When orthorhombic CoFe [Cmmm, orthorhombic] is calculated with r²SCAN, the net spin moment is 2.31 μ_B/atom. In experiments on CoFe (CsCl type (B2), Pm-3m), the saturation moment per atom is 2.35 μB (atomically ordered).
We ran GGA-PBEsol on orthorhombic BaSrRu₂O₆ [Imm2, orthorhombic] and found that its net spin moment is 0.33 μ_B/atom.
We ran r²SCAN on monoclinic Rb₂Fe₂O₃F₂ [C2/m, monoclinic] and found that its net spin moment is 0.00 μ_B/atom.
We ran GGA-PBEsol on cubic Lu₂TiCoO₆ [Fm-3m, cubic] and found that its net spin moment is 0.09 μ_B/atom.
When WReSe4 [P-6m2] is calculated with PBE+D3(BJ), the net spin moment is 0.07 μ_B/atom.
We ran GGA-PBE on tetragonal Fe₇Co₄Ni₃ [P4/mmm, tetragonal] and found that its net spin moment is 1.99 μ_B/atom.
When half-Heusler MnCoSb [F-43m, cubic] is calculated with GGA-PBE, the net spin moment is 1.00 μ_B/atom. In the lab, it shows a saturation moment per atom of 1.4 μB (C1b).
We ran r²SCAN on CrVO4-type PVO₄ [Cmcm, orthorhombic] (uniaxial strain ε = -2.4% along [100]) (remark: not the ground state) and found that its net spin moment is 0.33 μ_B/atom.
We ran GGA-PBE on rhombohedral ZnMnSe₂ [R3m, rhombohedral] (fixed CdMnSe₂ cell) and found that its net spin moment is 1.25 μ_B/atom.
When tetragonal Ca₂YFe₃O₈ [P4/mmm, tetragonal] is calculated with r²SCAN, the net spin moment is 0.00 μ_B/atom.
When Ca2VO3F [P4/nmm] is calculated with r²SCAN, the net spin moment is 0.00 μ_B/atom.
We ran r²SCAN on rhombohedral TiFe₅O₈ [R-3m, rhombohedral] and found that its net spin moment is 0.22 μ_B/atom.
When monoclinic ZrMo₂IrSi₄ [Pm, monoclinic] is calculated with GGA-PBE, the net spin moment is 0.06 μ_B/atom.
We ran revPBE on tetragonal Fe₂IrPd [P4/mmm, tetragonal] ((001)-plane biaxial strain: +0.8%) and found that its net spin moment is 0.00 μ_B/atom.
We ran GGA-PBE on a sheet of MnBi₂S₄ and found that its net spin moment is 0.71 μ_B/atom.
We ran GGA-PBE on trigonal FeTe₂ [P-3m1, trigonal] and found that its net spin moment is 0.38 μ_B/atom.
We ran optB88-vdW on monoclinic PtNi₅ [P2/m, monoclinic] and found that its net spin moment is 0.59 μ_B/atom.
When SbFeO2F2 [C2/c] (at 2 GPa) is calculated with GGA-PBEsol, the net spin moment is 0.00 μ_B/atom.
We ran optB88-vdW on trigonal Zr₃V₃C₄ [P3m1, trigonal] (fixed Zr₃Ti₃C₄ cell) and found that its net spin moment is 0.18 μ_B/atom.
We ran SCAN on cubic FeCl₃ [Pm-3m, cubic] and found that its net spin moment is 0.00 μ_B/atom.
When orthorhombic Mn₂PtPd [Pmmm, orthorhombic] is calculated with optB86b-vdW, the net spin moment is 0.00 μ_B/atom.
We ran r²SCAN on tetragonal BaSr₃V₄O₁₂ [P4/mmm, tetragonal] and found that its net spin moment is 0.00 μ_B/atom.
We ran r²SCAN on hexagonal Ni [P6₃/mmc, hexagonal] and found that its net spin moment is 0.70 μ_B/atom. As measured, Ni (fcc, Fm-3m) has a saturation moment per atom of 0.61 μB (0 K).
When orthorhombic Mn₇CoCr₄O₁₆ [C222, orthorhombic] is calculated with r²SCAN, the net spin moment is 0.07 μ_B/atom.
When gamma-HMnO2 [P21/c] (at 8 GPa) is calculated with r²SCAN, the net spin moment is 0.00 μ_B/atom.
When hexagonal K₃Eu₂AuAs₂ [P6₃/mmc, hexagonal] is calculated with PBE+U, the net spin moment is 1.96 μ_B/atom.
We ran GGA-PBEsol on C14 ScFe₂ [P6₃/mmc, hexagonal] and found that its net spin moment is 0.81 μ_B/atom. When it is measured, the net moment is 0.967 μB/atom (at 4.2 K, by magnetometry).
We ran GGA-PBEsol on tetragonal HfCoNiSi₂ [I-4m2, tetragonal] ((100)-plane biaxial strain: +1.5%) and found that its net spin moment is 0.08 μ_B/atom.
When orthorhombic RuNbO₄ [Cmmm, orthorhombic] is calculated with GGA-PBE, the net spin moment is 0.17 μ_B/atom.
When tetragonal Mn₂Cd₂Sn [P-4, tetragonal] is calculated with GGA-PBE, the net spin moment is 1.07 μ_B/atom.
When rhombohedral Sb₂MnFeO₆ [R3, rhombohedral] (uniaxial strain ε = +3% along [0001]) is calculated with GGA-PBEsol (remark: doubtful), the net spin moment is 0.10 μ_B/atom.
We ran GGA-PBEsol on rhombohedral CoAg [R-3m, rhombohedral] and found that its net spin moment is 0.85 μ_B/atom.